DFT results

W2TiTa (P2/m) | r2SCAN+SOC | average DOS within approximately ±0.2 eV of the Fermi level: 1.053 states/eV per atom | average Fermi velocity: 3.927 10⁵ m/s
MoWN2 (Pmm2), (001) biaxial strain, ε = +3% | DFT-PBEsol | average DOS within approximately ±0.2 eV of the Fermi level: 0.537 states/eV per atom | average Fermi velocity: 5.268 10⁵ m/s | strain energy per atom: 42.84 meV per atom | average in-plane stress (tensile positive): 21.89 GPa
TiHf3O8 (Cmmm) | DFT-PBE | ΔHf: -3.20 eV atom⁻¹
Fe2CoNi2 (I4mm), -2.4% uniaxial strain along [001] | MACE-MPA-0 (machine-learned potential) | volume: 11.3 Å³/atom
Al3Ga2Sb5 (I-4m2) | PBE+D4 | volume: 29.0 Å³/atom
Cd3SSeTe (P3m1), (0001) biaxial strain, ε = +1.5% | PBEsol0 | calculated minimum direct band gap: 1.221 eV
GeSi2N4 (Pm), +2.4% biaxial strain in the (001) plane | DFT-PBEsol | electron effective mass m*: 0.39 m_0
Ti3Mo5CN7 (Cm) | DFT-PBE | calculated electronic band gap: 0.00 eV
Be2C (Fm-3m), uniaxial [110] strain of +3% | DFT-PBEsol | low-frequency dielectric constant: 15.4
HfSiO4 (P2), +3% shear, axes [001] and [010] | DFT-PBEsol | strain energy per atom: 0.564 meV per atom | shear stress τ: 0.384 GPa
B1 AlN | vdW-DF2 | Voigt-Reuss-Hill Poisson ratio ν_VRH: 0.171 | longitudinal sound velocity vl (polycrystalline): 11.11 km s⁻¹ | transverse sound velocity vt of the polycrystalline aggregate: 6.997 km s⁻¹ | Debye temperature ΘD from the average sound velocity: 1103 K; vs expt.: AlN (P63mc): Poisson's ratio 0.238 (ceramic, hot pressed, 1% porosity), longitudinal speed of sound 10.92 km/s (single crystal, average of measured single-crystal elastic constants), transverse speed of sound 6.27 km/s (typical polycrystalline ceramic, density 3.23 g/cm3); AlN (wurtzite, P63mc): Debye temperature 1150 K
VHgSe2S, two-dimensional structure, lattice fixed to that of HgPSe2S | DFT (r2SCAN) | conduction band minimum below the vacuum level: 4.92 eV
LaLuGa2O6 (I-42m) | r2SCAN+rVV10 | volume: 11.1 Å³/atom
TiHfO4 (P2_1/c), +4.5% shear, axes [001] and [010] | WC | directional harmonic mean hole mass ⟨1/mh*⟩⁻¹: 2.607 m_0 | strain energy per atom: 13.38 meV per atom | shear stress τ: 8.396 GPa
PdCo3Sb8 (R-3) | DFT-PBE | net magnetization: 0.00 Bohr magnetons per atom
CuZr (Pm-3m) | DFT-PBE | net magnetization: 0.00 Bohr magnetons per atom